formula	space group	case	theory	remark	result	experimental value
RuTe2	Pa-3	-	PET-OMat-S (machine-learned potential)	-	volume 22 Å³/atom	volume 21.75 Å³/atom (diffraction)
MgHg2ZnS4	P3m1	-	GLLB-SC	-	mean electron effective mass 0.15 m_e	-
SrCaNb2O6	P4/mmm	-	SevenNet-l3i5 (machine-learned potential)	-	formation energy -2.7 eV/atom	-
Eu$_2$GaAl$_3$	R$\bar{3}$m	-1.5% (0001) biaxial strain	PBE	doubtful	density of states within about 0.2 eV of the Fermi level 1.100 states/eV per atom; spin polarisation near the Fermi level 62.68 %	-
InS	-	sheet	HSE06@PBE	-	electron affinity 4.2 eV	-
NbWSe$_3$Te	P3m1	uniaxial strain ε = -1% along [1$\bar{1}$00]	r2SCAN+D3(BJ)	-	volume 22 Å³/atom	-
Zr$_3$C	P6$_3$22	-	PBE	-	density 6.223 g/cm³; mean distance to the nearest neighbour 2.303 Å; lattice constant a 5.740 Å; lattice constant c 5.343 Å; mean distance from the C site to its 6 nearest neighbours 2.303 Å	-
elpasolite (K$_2$NaAlF$_6$)	-	-1% (111) biaxial strain	r2SCAN	-	static dielectric constant 6	-
Zn$_2$SSe	Pmn2$_1$	-	vdW-DF-cx	-	volume 22 Å³/atom	-
NbRu	P4/mmm	-2.4% uniaxial strain along [110]	PBE	-	density of states within about 0.2 eV of the Fermi level 1.180 states/eV per atom; mean Fermi velocity 4.595 10⁵ m/s; uniaxial stress, positive in tension -3.745 GPa	-
GeBi$_2$Sb$_2$Te$_7$	P3m1	+3% (0001) biaxial strain, out-of-plane dimension fixed	rev-vdW-DF2	-	energy relative to the unstrained cell 15.57 meV/atom; mean in-plane stress, positive in tension 2.431 GPa	-
InGaSb$_2$	Cm	ordered Cm structure with 54% unlike-atom pairs	PET-MAD-S 1.6+D3(BJ) (machine-learned potential)	-	formation energy -0.2 eV/atom	-
Pb2ZrTiO6	R3m	-	PBEsol	-	energy relative to the Pmm2 structure -3.18 meV/atom	-
SrZn$_2$N$_2$	P2/m	uniaxial strain ε = +0.8% along [100]	r2SCAN	-	lattice constant a 4.106 Å; lattice constant b 3.392 Å; lattice constant c 5.593 Å; density 5.490 g/cm³; mean distance to the nearest neighbour 2.095 Å; shortest distance from Sr to its first shell of neighbours 2.663 Å	-
SrAl$_2$SnO$_6$	R32	-	SevenNet-0 (machine-learned potential)	-	lowest optical phonon at the zone centre (negative if imaginary) -214.0 cm⁻¹	-
cubic perovskite BaTiO$_3$	-	-	PBE+U	-	volume 13 Å³/atom	volume 12.86 Å³/atom (diffraction)
Ag$_2$CuSn	Pmm2	-	PBE	doubtful: it includes the strain energy of another functional's geometry	formation energy 0.1 eV/atom	-
LiYVO$_4$	P4/nmm	-	r2SCAN	-	net magnetic moment 0.0 μB/atom	-
SrPbO3	Pm-3m	on the lattice of SrTiO3	SevenNet-0 (machine-learned potential)	-	shear modulus (Hill average) 89.18 GPa; Young's modulus (Hill average) 240.3 GPa; elastic constant C11 525.1 GPa; elastic constant C12 131.7 GPa; elastic constant C44 49.13 GPa; Poisson's ratio (Hill average) 0.348	-
Mn2Ta2O7	Fd-3m	no spin	PBEsol	-	volume 10 Å³/atom	-
Ni$_4$AuCuSn$_2$	R$\bar{3}$m	+4.5% (0001) biaxial strain	PBEsol	-	lattice constant a 4.427 Å; lattice constant c 20.33 Å; density 10.58 g/cm³; mean distance to the nearest neighbour 2.495 Å; shortest distance from Cu to its first shell of neighbours 2.476 Å; longest distance from Cu to its first shell of neighbours 2.678 Å	-
ZrSn$_2$S$_6$	C2/m	-2.25% (001) biaxial strain, out-of-plane dimension fixed	PBEsol	-	calculated smallest direct gap 1.053 eV	-
Cd3Zn3S5Te	P3m1	-	PBE	doubtful: the gap is so narrow that the bands may be inverted	mean electron effective mass 0.10 m_e	-
Mg2CdHg2Se5	I-4m2	-	LDA	-	volume 27 Å³/atom	-